{"compound": "Hg1 Se1 Te1 Zn1", "space_group": "R3m", "method": "SevenNet-l3i5 (machine-learned potential)", "volume [Å³ per atom]": 30.2}
{"compound": "Al1 Ga1 P2", "space_group": "P4̄m2", "system": "3:3 superlattice", "method": "revPBE", "volume [Å³ per atom]": 21.5}
{"compound": "Mo1 Si4 W1", "space_group": "Pmmn", "system": "2:2 superlattice", "method": "PET-OMAD-S (machine-learned potential)", "volume [Å³ per atom]": 13.3}
{"compound": "MoNiCuAl", "space_group": "Pmmm", "method": "GGA-PBE", "volume [Å³ per atom]": 13.3}
{"compound": "Cd1 Pb3 S2 Se2", "space_group": "R3m", "system": "2:2 superlattice", "method": "PET-OMat-S (machine-learned potential)", "volume [Å³ per atom]": 26.8}
{"compound": "Co1 Cu2 Ni4 Pt1", "space_group": "P3m1", "system": "1:1 superlattice", "method": "GGA-PBEsol", "volume [Å³ per atom]": 11.5}
{"compound": "N3 Nb1 Ta2", "space_group": "P6̄", "method": "SevenNet-0 (machine-learned potential)", "volume [Å³ per atom]": 11.6}
{"compound": "Y2Nb2N4SeS", "space_group": "P-6m2", "system": "1 + 1 superlattice", "method": "PET-MAD-S 1.6 (machine-learned potential)", "volume [Å³ per atom]": 15.3}
{"compound": "Ag2TaNbO6", "space_group": "R32", "system": "2 + 2 superlattice", "method": "r²SCAN", "volume [Å³ per atom]": 12.1}
{"compound": "In1 S1 Se1 Ta1", "space_group": "Pmm2", "system": "1:1 superlattice", "method": "revPBE", "volume [Å³ per atom]": 23.8}
{"compound": "Ta1 V1", "space_group": "Cmme", "system": "2:2 superlattice", "method": "PET-MAD-S 1.6 (machine-learned potential)", "volume [Å³ per atom]": 15.9}
{"compound": "Sb2 Ta1", "space_group": "C2/m", "method": "PET-OMAD-S (machine-learned potential)", "volume [Å³ per atom]": 22.1}
{"compound": "Y3AlC", "space_group": "Pm-3m", "method": "SevenNet-l3i5 (machine-learned potential)", "volume [Å³ per atom]": 23.4}
{"compound": "Ge1 La1 Sn1", "space_group": "I4̄m2", "method": "MACE-MPA-0 (machine-learned potential)", "volume [Å³ per atom]": 27.6}
{"compound": "ZrSi2CGe2", "space_group": "Imm2", "method": "GGA-PBE", "volume [Å³ per atom]": 19.1}
{"compound": "Co2 Ni2 Pd1 Pt1", "space_group": "P3m1", "system": "1:1 superlattice", "method": "GGA-PBEsol", "volume [Å³ per atom]": 12.2}
{"compound": "S2 Se1 Te1 Zn4", "space_group": "P4̄m2", "system": "2:2 superlattice", "method": "GGA-PBE", "volume [Å³ per atom]": 23.2}
{"compound": "Al2 Ga1 In1 N6 Sc2", "space_group": "P4mm", "system": "1:1 superlattice", "method": "GGA-PBEsol", "volume [Å³ per atom]": 10.3}
{"compound": "Ge1 S1 Se1 Sn1", "space_group": "Pm", "system": "2:2 superlattice", "method": "CHGNet 0.3.0 (machine-learned potential)", "remark": "doubtful: it relaxed to a cell whose proportions differ from the given one's by over 8%", "volume [Å³ per atom]": 25.2}
{"compound": "O8 Si1 Sn1 Zr2", "space_group": "I4̄m2", "method": "r²SCAN", "volume [Å³ per atom]": 12.1}
{"compound": "As1 B2 Sb1", "space_group": "R3m", "method": "GGA-PBEsol", "volume [Å³ per atom]": 15.8}
{"compound": "Al2 As2 Ga1 Sb2 Ti1", "space_group": "P4̄m2", "system": "2:2 superlattice", "method": "rVV10", "volume [Å³ per atom]": 27.4}
{"compound": "Ba1 Mo1 O6 Sr1 Zn1", "space_group": "R3̄m", "system": "2:2 superlattice", "method": "DFT-LDA", "volume [Å³ per atom]": 12.4}
{"compound": "In2AsP", "space_group": "P-4m2", "method": "GGA-PBEsol", "volume [Å³ per atom]": 27.1}
{"compound": "HfZrN2", "space_group": "P-6m2", "method": "GGA-PBE", "volume [Å³ per atom]": 11.9}
{"compound": "Bi1 Ca2", "space_group": "I4/mmm", "method": "PET-OMAD-S (machine-learned potential)", "volume [Å³ per atom]": 32.0, "experiment": "volume 30.71 Å³/atom (diffraction)"}
{"compound": "Ge2 Hf1 Si2 Ti1", "space_group": "F222", "system": "1:1 superlattice", "method": "PET-OMat-S (machine-learned potential)", "volume [Å³ per atom]": 16.2}
{"compound": "Li1 Na1 Sb2 Se4", "space_group": "Pmm2", "system": "1:1 superlattice", "method": "revTPSS", "volume [Å³ per atom]": 24.3}
{"compound": "face-centered cubic Pb", "method": "PET-OMat-S (machine-learned potential)", "volume [Å³ per atom]": 32.5, "experiment": "volume 30.32 Å³/atom (diffraction)"}
{"compound": "Cd2 K2 P1 Sb1", "space_group": "P3m1", "method": "GGA-PBE", "volume [Å³ per atom]": 36.1}
{"compound": "CuPt-ordered InGaP₂", "space_group": "R3m", "method": "GGA-PBE", "volume [Å³ per atom]": 23.6}
{"compound": "K2 Nb1 O6 Ta1", "space_group": "Pmm2", "system": "2:2 superlattice", "method": "PET-MAD-S 1.6 (machine-learned potential)", "volume [Å³ per atom]": 12.9}